formula & space group & system & functional & remark & result & expt. \\
\hline
Ga3Ta5 & I4/mcm & - & r²SCAN & - & cell length a 10.21 Å; lattice parameter c 5.096 Å; D_calc 13.92 g/cc; average nearest-neighbour interatomic distance 2.667 Å; shortest Ga–X distance (X in the first shell) 2.548 Å; distance from Ga to its farthest first-shell neighbor 2.944 Å & a = 10.22, c = 5.112 Å (single crystal, 293 K, single-crystal X-ray diffraction) \\
Co3Ag3Mo2 & Amm2 & +3% uniaxial strain parallel to [010] & PBEsol & - & net magnetic moment μ 0.05 μ_B/atom & - \\
C8H12O4 & P-1 & P = 8 GPa & rVV10 & without LO-TO splitting & top zone-centre optical mode 3445 1/cm & - \\
Al2NaKGe2 & P4mm & P = 8 GPa & r²SCAN & - & lowest ω_opt(Γ) (< 0 if imaginary) 88.94 1/cm & - \\
NbSeS & Pm & - & BEEF-vdW & doubtful: it includes the strain energy of another functional's geometry & formation energy -0.94 eV atom⁻¹ & - \\
Al2Cu3AgCo2 & R3m & - & LDA & doubtful: it includes the strain energy of another functional's geometry & formation energy -0.07 eV atom⁻¹ & - \\
tungsten hexachloride (WCl6) & R-3 & P = 1.5 GPa & HSE06+D3 & - & (V − V0)/V0 -13.33 % & - \\
Ti6C & P-31m & in the unit cell of Hf6C & SOGGA & - & calculated electronic band gap 0.00 eV & - \\
FeIn5 & I4/mcm & - & PET-OMat-S (machine-learned potential) & - & cell volume per atom 22.6 Å³ per atom & - \\
C7H7NO2S4 & P21/c & at 3 GPa & r2SCAN+D3(BJ) & doubtful & hole effective mass (harmonic mean over directions) 4.617 m_0 & - \\
PbMgLi2S4 & I-4 & - & PET-MAD-S 1.6 (machine-learned potential) & - & formation energy -1.09 eV atom⁻¹ & - \\
Al3Pd2Sc & P6/mmm & - & PET-OMat-S (machine-learned potential) & without LO-TO splitting & top zone-centre optical mode 482 1/cm & - \\
Au5Co & P4/mmm & - & LDA & - & cell volume per atom 15.8 Å³ per atom & - \\
Ni3SmB2 & P6/mmm & - & MACE-MPA-0 (machine-learned potential) & doubtful: it relaxed to a cell whose proportions differ from the given one's by over 8% & incompressibility 180 GPa & - \\
In2VZr3C2 & P3m1 & - & r²SCAN & - & incompressibility 129 GPa & - \\
CsCrTe2 & R3m & -0.5% biaxial strain in the (0001) plane & PBEsol & - & net magnetic moment μ 0.75 μ_B/atom & - \\
Al5Ru4Ni & P3m1 & - & r²SCAN & - & D_calc 7.194 g/cc; average nearest-neighbour interatomic distance 2.567 Å; cell length a 2.782 Å; lattice parameter c 20.59 Å; average of the 12 shortest interatomic distances from the Ru site 2.694 Å & - \\
LiLuO2 & P6_3/mmc & - & HSE06 & - & calculated electronic band gap 4.53 eV & - \\
silver aluminum selenide (AgAlSe2) & P-4m2 & (001) plane strained biaxially by +1.5% & HSE06 & - & calculated electronic band gap 1.75 eV & unstrained AgAlSe2 (I-42d): band gap 2.55 eV \\
HfTeF2 & Pmmn & - & HSE06 & - & calculated electronic band gap 0.97 eV & - \\
magnesium metasilicate post-perovskite & Cmcm & -1.2% uniaxial strain parallel to [100] & PBEsol & doubtful & hole effective mass (harmonic mean over directions) 1.159 m_0 & - \\
copper(II) hexafluorosilicate (CuSiF6) & R-3 & - & OFR2 & - & calculated electronic band gap 0.00 eV & - \\
BiCu2YO2Se2 & Cmm2 & ordered variant in Cmm2 & HSE06 & - & energy relative to the ordered P4mm structure 3.259 meV atom⁻¹ & - \\
α-molybdenum diboride & P6/mmm & - & r²SCAN & - & cell length a 3.020 Å; lattice parameter c 3.325 Å; D_calc 7.431 g/cc; average nearest-neighbour interatomic distance 1.966 Å & a = 3.05, c = 3.11 Å (C32), density 8 g/cm³ (hexagonal) \\